[DFT (LDA)] Ag2CuAl9 (P-3m1): computed band gap = 0.00 eV
[PBEsol+D3(BJ)] CsInF2Cl2 (P4/mmm): computed band gap = 3.41 eV
[MGGAC] Cs2PtF4Cl2 (I4/mmm), -2% [001] uniaxial strain: computed smallest direct gap = 2.823 eV
[CHGNet 0.3.0 (machine-learned potential)] WMoSn (I4/mmm), -0.5% biaxial strain in the (001) plane (remark: doubtful: it relaxed to a cell whose proportions differ from the given one's by over 8%): volume = 19.7 Å³ per atom
[DFT-PBEsol] Er2CuAu (Fm-3m): volume = 21.0 Å³ per atom
[DFT (LDA)] Ga3Al3Te2SeS3 (P31m): bulk modulus = 30 GPa
[PET-OMat-S+D3(BJ) (machine-learned potential)] InGaSe2I2 (Cm): bulk modulus = 15 GPa
[hybrid DFT (HSE06)] Na3LuI6 (R3): energy of formation = -1.53 eV per atom
[hybrid DFT (HSE06)] K2Se (potassium selenide) (Pnma): computed smallest direct gap = 2.885 eV
[DFT (r2SCAN)] In3GaAsSb3 (R3m): volume = 31.9 Å³ per atom
[DFT (LDA)] MgZn2O3 (I-4m2), ε_biax = +1% in the (001) plane: energy relative to the unstrained cell = 0.567 meV/atom, mean in-plane stress, positive in tension = 0.806 GPa
[DFT-PBEsol] ZrV5N6 (P-3m1): lowest optical phonon at the zone centre (negative if imaginary) = 87.17 cm⁻¹
[DFT (LDA)] 8H-silicon carbide, at 2.5 gigapascals: computed band gap = 1.72 eV [expt.: SiC (8-layer polytype, P63mc) at ambient pressure: band gap 2.8 eV (optical)]
[MACE-MPA-0 (machine-learned potential)] BaAs2Sb (C2/m): volume = 31.3 Å³ per atom
[hybrid DFT (HSE06)] MgZn4SSe4 (R3m), with the lattice vectors of CdZn4SSe4: computed smallest direct gap = 2.512 eV
[rVV10] HfTa2S5Se (P3m1): lowest optical phonon at the zone centre (negative if imaginary) = 21.18 cm⁻¹
[DFT-PBEsol] CaPd2Au4 (I4/mmm): volume = 18.0 Å³ per atom
[HISS] Hf2O (P-3m1), with the lattice vectors of Ti2O: computed band gap = 0.00 eV
[r²SCAN+D3(BJ)] Sn3PtS4Se2Te2 (Cm): mean electron mass = 0.42 electron masses
[DFT (r2SCAN)] CaNiSi2 (P63/mmc): energy of formation = -0.60 eV per atom
[SevenNet-l3i5 (machine-learned potential)] CaLaPdZn2 (Imm2), +2.4% biaxial (100) strain at constant perpendicular cell length: lowest optical phonon at the zone centre (negative if imaginary) = 50.98 cm⁻¹
[DFT-PBEsol] KVI3 (P63/mmc) (remark: not the ground state): lowest optical phonon at the zone centre (negative if imaginary) = -28.42 cm⁻¹
[M06-SX] GaBP2 (P3m1): computed smallest direct gap = 1.909 eV
[DFT-PBEsol] SrCd2O3 (Cmmm): volume = 15.9 Å³ per atom